Formula & Symmetry & Case & Theory & Calculated smallest direct gap [eV] & measured \\
\hline
3R-tungsten disulphide & - & ultrathin sheet, 3-layer & DFT (r2SCAN) & 1.853 & bulk WS2 (3R, R3m): smallest direct gap 2.06 eV (77 K, A exciton transition energy, exciton binding not added) \\
hexagonal Ca$_{3}$S$_{2}$Se(11$\bar{2}$0) surface & P$\bar{6}$m2, hexagonal & 10.0 Å thick film & HSE06@PBE & 3.018 & - \\
orthorhombic Ge$_{5}$Si(010) surface & Imm2, orthorhombic & hydrogen-terminated film, 18.0 Å thick & HSE06@PBE & 1.397 & - \\
monoclinic yttrium tantalate(010) surface & P2$_{1}$/c, monoclinic & 9.9 Å thick film & DFT-PBEsol & 3.627 & bulk YTaO4 (C2/c): band gap 5.0 eV (transmittance) \\
GeSiO4 & Cmmm & - & HSE06@PBE & 5.047 & - \\
tetragonal potassium lanthanum hafnium oxide KLaHf$_{2}$O$_{6}$ & I$\bar{4}$2m, tetragonal & - & hybrid DFT (HSE06) & 5.750 & - \\
magnesia(001) surface & - & 16.8 Å thick film & DFT-PBE & 3.735 & bulk MgO (Fm-3m): band gap 7.8 eV (direct) \\
4H-lead diiodide & - & - & r2SCAN+D3(BJ) & 2.659 & PbI2 (P63mc): optical gap 2.55 eV (nanostructure, 4 nm, 4 K, exciton photoluminescence peak wavelength) \\
monoclinic scandium indium aluminum nitride Sc$_{2}$InAlN$_{4}$ & C2/m, monoclinic & - & DFT-PBEsol & 1.796 & - \\
monoclinic GeSi$_{2}$N$_{4}$(010) surface & P2$_{1}$/m, monoclinic & 4.4 Å thick film & PBE0@PBE & 2.728 & - \\
monoclinic thallium aluminum bromide TlAlBr$_{4}$ & C2/m, monoclinic & - & PBE0@PBE & 4.830 & - \\
rhombohedral Ga$_{5}$N$_{2}$P$_{2}$As(11$\bar{2}$0) surface & R3m, rhombohedral & 7.2 Å thick film & DFT (r2SCAN) & 1.349 & - \\